formula, space group, case, theory, remark, highest zone-center phonon [cm-1], observed
delafossite CuInO2, R-3m, -0.75% uniaxial strain along [11-20], MACE-MPA-0 (machine-learned potential), without LO-TO splitting, 581, "unstrained CuInO2 (3-layer polytype, R-3m): highest zone-centre phonon = 678 cm⁻¹ (powder, Raman)"
GaSi3C3N, Pm, -, DFT-PBEsol, without LO-TO splitting, 838, -